Computed values

YVO$_4$ (space group Cmcm)
functional: GGA-PBEsol
theoretical lowest direct bandgap: 3.239 eV
lab value: YVO4 (I41/amd): band gap 3.5 eV (host of activated phosphor)

LiSO3F (space group C2/m)
functional: DD-RSH-CAM
theoretical lowest direct bandgap: 12.05 eV

zinc-blende GaSb (space group F$\bar{4}$3m)
functional: mBEEF
remark: doubtful: the gap is so narrow that the bands may be crossed or inverted
theoretical lowest direct bandgap: 0.098 eV
lab value: band gap 0.7 eV (sphalerite)

ordered Ga$_{0.5}$Al$_{0.5}$O (space group R$\bar{3}$m), +1.2% [1$\bar{1}$00] uniaxial strain
functional: HSE
remark: doubtful
theoretical lowest direct bandgap: 1.036 eV

chalcopyrite MgSiP2 (space group I-42d), +1% uniaxial strain along [110]
functional: HSE
theoretical lowest direct bandgap: 1.947 eV
lab value: unstrained MgSiP2 (chalcopyrite, I-42d): band gap 2.34 eV (UV-vis-NIR transmittance)

C$_2$ClNO (space group P$\bar{1}$), pressurized to 3 GPa
functional: DD-RSH-CAM
theoretical lowest direct bandgap: 6.671 eV

ZnSe (space group R3m), -1% biaxial strain in the (0001) plane
functional: LC-ωPBE
theoretical lowest direct bandgap: 7.254 eV
total energy per atom referenced to zero strain: 2.145 meV/atom
average in-plane normal stress (+ tensile, − compressive): -1.572 GPa
lab value: unstrained ZnSe (F-43m): band gap 2.7 eV (bulk)

AlSiCN (space group P3m1), biaxial ε$_∥$ = -2.4%, (0001) plane
functional: GLLB-SC
theoretical lowest direct bandgap: 6.131 eV

InLaTe2 (space group R3m)
functional: RS-DDH
theoretical lowest direct bandgap: 1.962 eV

SrP$_4$ (space group P2$_1$/c)
functional: HSE
theoretical lowest direct bandgap: 1.363 eV

ZrO$_2$ (space group C2/m)
functional: r2SCANh
theoretical lowest direct bandgap: 6.085 eV
lab value: ZrO2 (monoclinic, P21/c): smallest direct gap 5.3 eV (electron energy loss spectroscopy)

ordered Sc$_{0.25}$Al$_{0.75}$N (space group R3m), ε$_{biax}$ = +1.5% in the (0001) plane, all other strains zero
functional: HSE
theoretical lowest direct bandgap: 4.453 eV

NaLi$_2$BiI$_6$ (space group R3), biaxial ε$_∥$ = +3%, (0001) plane
functional: HSE
theoretical lowest direct bandgap: 3.442 eV

Ba$_2$TlNbO$_6$ (space group I4/m)
functional: HSE
theoretical lowest direct bandgap: 3.888 eV
Hill-averaged shear modulus G$_H$: 18.69 GPa
aggregate Young's modulus Y (VRH): 53.73 GPa
elastic tensor component C$_{11}$: 224.9 GPa
elastic tensor component C$_{12}$: 87.49 GPa
elastic tensor component C$_{13}$: 109.9 GPa

KSbS$_2$ (space group C2/c), +0.75% [010] uniaxial strain
functional: r2SCAN+D4
theoretical lowest direct bandgap: 1.898 eV
lab value: unstrained KSbS2 (C2/c): band gap 1.67 eV (polycrystal, 300 K, database entry flagged as not calculated)

CdHg$_2$ZnTe$_4$ (space group P$\bar{4}$m2), ε$_{biax}$ = +2% in the (110) plane, all other strains zero
functional: GW (G0W0@HSE06)
theoretical lowest direct bandgap: 0.702 eV

BeTe (space group P$\bar{3}$m1)
functional: DD-RSH-CAM
theoretical lowest direct bandgap: 3.570 eV
lab value: BeTe (F-43m): smallest direct gap 4.1 eV (298 K)

Ba$_2$SrCaS$_4$ (space group P2/m), uniaxial ε_[100] = +2.25%, ε$_⊥$ = 0
functional: sX-LDA
theoretical lowest direct bandgap: 2.612 eV
total energy per atom referenced to zero strain: 3.548 meV/atom
uniaxial stress σ (positive in tension): 1.887 GPa

B3 BeS, -1% [110] uniaxial strain
functional: WC
theoretical lowest direct bandgap: 5.482 eV

ordered ZnS$_{0.75}$Se$_{0.25}$ (space group Cm)
functional: GGA-PBEsol
theoretical lowest direct bandgap: 1.784 eV

ZrTiSnS6 (space group P3m1), +1% uniaxial strain along [11-20]
functional: HSE06+D3(BJ)
theoretical lowest direct bandgap: 1.143 eV
total energy per atom referenced to zero strain: 0.899 meV/atom
uniaxial stress σ (positive in tension): 1.397 GPa

Ba$_3$HfSn$_2$O$_9$ (space group P$\bar{3}$m1)
functional: DD-r2SCANH
theoretical lowest direct bandgap: 5.712 eV

TiHfO4 (space group I41/a)
functional: DD-r2SCANH
theoretical lowest direct bandgap: 5.693 eV

Ga$_3$NP$_2$ (space group I$\bar{4}$m2), -1% [001] uniaxial strain
functional: GLLB-SC
theoretical lowest direct bandgap: 1.009 eV